First-principles data

DFT-LDA predicts that ordered GaP0.5Sb0.5 (space group P-4m2, no. 115) (+1.5% (001) biaxial strain) has a lowest zone-center optical phonon frequency (negative if imaginary) of 70.30 cm^-1. When CsPbCl1.5Br1.5 (alloy, Pnma) at ambient pressure is measured, the band gap is 2.72 eV. DFT (PBEsol) predicts that ordered CsPbCl1.5Br1.5 (space group P-4m2, no. 115) (at 2 GPa) has a computed smallest direct gap of 1.279 eV. Measurements on NbN (Fm-3m) find a shear modulus of 165 GPa (Voigt average of elastic constants measured by neutron scattering) and a Young's modulus of 400 GPa (sound velocity). PET-MAD-S 1.6 (machine-learned potential) predicts that NbN (space group Fm-3m) has a Voigt–Reuss–Hill shear modulus of 74.43 GPa, an aggregate Young's modulus Y (VRH) of 203.2 GPa and a ΔE relative to I41md of 206.8 meV/atom. PET-OMAD-S (machine-learned potential) gives AgNbSi2 (space group P4/nmm, no. 129) a c44 of 72.77 GPa. B3PW91 predicts that Ge2Si (space group C2/m) (-0.5% biaxial strain in the (001) plane) has a computed smallest direct gap of 2.174 eV. DFT (PBEsol) gives YMg3Si2 (space group P6/mmm) a crystallographic density D_x of 2.983 g/cm3, an average nearest-neighbour interatomic distance of 2.803 Å, a lattice parameter along the a axis of 5.724 Å, a cell length c of 4.277 Å and an average distance from the Mg site to its 8 nearest neighbors of 2.782 Å. vdW-DF-cx gives BiNi2SbY2 (space group R3m, no. 160) (remark: doubtful: it includes the strain energy of another functional's geometry) an E_form of -0.8 eV per atom. PBE+D3(BJ) predicts that ordered AlTe0.5Se0.25S0.25 (space group P3m1, no. 156) has a volume of 27 A^3/atom. DFT (PBE) predicts that Fe2MnPt (space group P-6m2, no. 187) (remark: doubtful) has a crystallographic density D_x of 11.96 g/cm3, an average nearest-neighbour interatomic distance of 2.518 Å, a lattice parameter along the a axis of 2.632 Å, a cell length c of 8.370 Å and an average distance from the Pt site to its 12 nearest neighbors of 2.663 Å. MACE-MPA-0+D3(BJ) (machine-learned potential) predicts that Al4PSb3 (space group Pmm2) has a volume of 26 A^3/atom. DFT (PBEsol) predicts that BaHfO6Sc2 (space group P4/mmm, no. 123) has a volume of 13 A^3/atom. PBE+D3(BJ) predicts that cotunnite-type CaH2 (space group Pnma, no. 62) (-2.4% biaxial strain in (010), no Poisson relaxation) has an E(ε) − E(0) of 5.057 meV/atom and a mean in-plane stress σ_∥ (positive = tensile) of -3.091 GPa.